DFT results

RuCoSi4 [P4/mmm] by DFT (LDA) -> cell volume per atom 13.4 Å³ per atom
nickel monosilicide [No. 59], uniaxially strained by +2.4% along [010] by DFT-PBEsol -> cell volume per atom 11.3 Å³ per atom [measured: unstrained NiSi (Pnma): volume = 12.09 Å³/atom (diffraction)]
B₃InN₄ [No. 160], P = 3 GPa by PET-OMat-S (machine-learned potential) -> cell volume per atom 7.9 Å³ per atom
wurtzite GeSi by optB88-vdW -> cell volume per atom 22.1 Å³ per atom
carbon dioxide [No. 227] by PET-OMat-S (machine-learned potential) -> cell volume per atom 10.6 Å³ per atom [measured: CO2 (Pa-3): volume = 14.82 Å³/atom (150 K, diffraction)]
Mg₃O₄Zn [No. 221], uniaxially strained by -0.5% along [110] by PBE+U -> cell volume per atom 9.7 Å³ per atom
TiTa2NbC4 [Cmmm] by DFT-PBE -> cell volume per atom 10.9 Å³ per atom
AgAu₂Sn [No. 12], P = 0.5 GPa by DFT-PBEsol -> cell volume per atom 18.6 Å³ per atom
CaO₂OsSe [No. 123], P = 9 GPa by MACE-MPA-0 (machine-learned potential) -> cell volume per atom 14.8 Å³ per atom
Li₂MgNb₂O₇ [No. 139] by DFT-PBE -> cell volume per atom 11.8 Å³ per atom
Ge₂O₈SiSn [No. 143], P = 10 GPa by MACE-MPA-0 (machine-learned potential) -> cell volume per atom 15.9 Å³ per atom
AgF₂Li [No. 141] by DFT (LDA) -> cell volume per atom 11.2 Å³ per atom
weberite-type Gd₃O₇Ta [No. 20] by PBE+U -> cell volume per atom 14.2 Å³ per atom
Ag₂AlCu₂ [No. 160], (0001) in-plane biaxial strain of -1.6% by EAM (force field) -> cell volume per atom 14.9 Å³ per atom
F₈Mg₃Pb [No. 221] by DFT-PBE -> cell volume per atom 12.3 Å³ per atom
orthorhombic sodium chromate by DFT (LDA) (remark: doubtful) -> cell volume per atom 12.8 Å³ per atom [measured: volume = 13.84 Å³/atom (diffraction)]
Mo₂NbPtS₈ [No. 187] by DFT (LDA) -> cell volume per atom 17.3 Å³ per atom
CNTaZr [No. 156], uniaxially strained by -1.2% along [1-100] by DFT-PBE -> cell volume per atom 11.9 Å³ per atom
Pt3PdSi4 [Pm] by PET-OMAD-S (machine-learned potential) -> cell volume per atom 14.8 Å³ per atom
cadmium metasilicate [No. 167] by DFT-PBE -> cell volume per atom 9.5 Å³ per atom [measured: CdSiO3 (P21/c): volume = 12.62 Å³/atom (293 K, diffraction)]
Ge₂S₃Sn [No. 156] by DFT-PBE -> cell volume per atom 22.4 Å³ per atom
Pt2S3Se [P3m1], at 1 GPa by PBE+D3(BJ) -> cell volume per atom 18.7 Å³ per atom
PtSi₄Ti₃ [No. 6], (001) in-plane biaxial strain of -1.6% by MACE-MPA-0 (machine-learned potential) -> cell volume per atom 14.6 Å³ per atom
C₂NbSi [No. 186], P = 20 GPa by DFT-PBEsol -> cell volume per atom 11.2 Å³ per atom